Simulation summary

With r2SCANh, we obtain for monoclinic VTi15S32 (space group C2/m, monoclinic) (remark: the magnetic order is undecided) a magnetization M of 0.0 Bohr magnetons per atom.
With r2SCAN+rVV10, we obtain for rhombohedral ScLuO2 (space group R-3m, rhombohedral) a V/N of 16 Å³ per atom.
Calculations on monoclinic Sc6AsSe5 (space group C2/m, monoclinic) with GGA-PBEsol yield a D_calc of 5.19 g/cc, an energy relative to the most stable decomposition products of 18 meV/atom and a density of states at the Fermi energy of 0.52 per eV per atom.
Experimentally, SnZnCuAgS4 (I-4) has a band gap of 1.57 eV (film, reflectance). With HSE, we obtain for kesterite SnZnCuAgS4 a calculated energy band gap of 1.4 eV.
Calculations on orthorhombic Ag4Ba4Ge2Te9 (space group Pbam, orthorhombic) with r²SCAN yield a D_calc of 6.04 g/cc, an energy relative to the most stable decomposition products of -19 meV/atom and a cohesive energy Ec of 3.51 eV atom⁻¹.
With r²SCAN, we obtain for AgGa31Sb8As24 (space group R3m) a V/N of 24 Å³ per atom.
Calculations on CdI2-type titanium ditelluride with r²SCAN yield a magnetization M of 0.0 Bohr magnetons per atom.
Calculations on α-elemental mercury with r2SCAN+rVV10 yield a heat of formation of 0.0 eV atom⁻¹.
With an estimate of Ce³⁺'s light (PBEsol ΔSCF and a learned potential's force constants, scaled to measurement), we obtain for Li2BaTe2 (space group P-3m1) an estimated Eem (Ce³⁺, 5d→4f) of 2.97 eV.
Calculations on monoclinic V3Ca2O8 (space group C2/m, monoclinic) (start: r²SCAN) with spin-polarised G0W0 from r2SCAN yield a r²SCAN-based G₀W₀ offset of the lowest unoccupied d level above the conduction band edge of 0.00 eV.
With r²SCAN, we obtain for hexagonal ReTaSi (space group P-62m, hexagonal) an elastic shear modulus of 127 GPa and a Young's modulus of 330 GPa.
With r²SCAN, we obtain for the (10-10) surface of Nb5Si3N (space group P63/mcm) a surface energy of 2.4 J m⁻².
Calculations on rhombohedral Ga31TcSb8As24 (space group R3m, rhombohedral) with r2SCANh yield a heat of formation of -0.4 eV atom⁻¹.
Calculations on tetragonal SnCu2La2 (space group P4/mbm, tetragonal) with r²SCAN yield a V/N of 24 Å³ per atom.
With r²SCAN, we obtain for monoclinic Fe3BaAs3 (space group P2_1/m, monoclinic) (remark: the magnetic order is undecided) a magnetization M of 1.1 Bohr magnetons per atom.
Calculations on tetragonal Al4RuLaGe2 (space group P4/mmm, tetragonal) with r2SCAN+rVV10 yield a bulk modulus K of 100 GPa.
With r²SCAN, we obtain for the triclinic Al13Mn2 (1 0 1) surface (space group P-1, triclinic) a surface energy of 1.1 J m⁻².
With GGA-PBEsol, we obtain for the orthorhombic AlCu4Ce (1 1 0) surface (space group Cmmm, orthorhombic) a surface energy of 1.5 J m⁻².
Calculations on cubic Fe15Ti16Li (space group Fm-3m, cubic) with r²SCAN yield a bulk modulus K of 196 GPa.
Calculations on the (110) surface of Mn2FeSi (space group F-43m) with PET-MAD, on structures that it relaxed and DFT didn't (remark: on (110), next to Fe, Mn and Si) yield an E_ads(dissociated N2, adjacent fragments, MLIP//MLIP) of -2.55 eV.
Calculations on monoclinic lithium hexatitanate (Li2Ti6O13) (space group C2/m, monoclinic) with HSE yield a magnetization M of 0.0 Bohr magnetons per atom.
With PET-MAD, on structures that it relaxed and DFT didn't, we obtain for the orthorhombic HgMg2 (2 1 0) surface (space group Pnma, orthorhombic) (remark: on (210), next to Mg) a H2 dissociation barrier starting from the gas-phase molecule, with energies and relaxed structures from a machine-learned interatomic potential of 0.77 eV, a H2 dissociation TS energy from a machine-learning potential on structures it optimized of 0.77 eV and an E_ads(dissociated H2, adjacent fragments, MLIP//MLIP) of -0.39 eV.
Calculations on trigonal CdMg2Te3 (space group P3m1, trigonal) with r2SCAN+rVV10 yield a calculated energy band gap of 2.1 eV.
With r²SCAN, we obtain for monoclinic Hf4ScN6 (space group C2/m, monoclinic) a V/N of 12 Å³ per atom.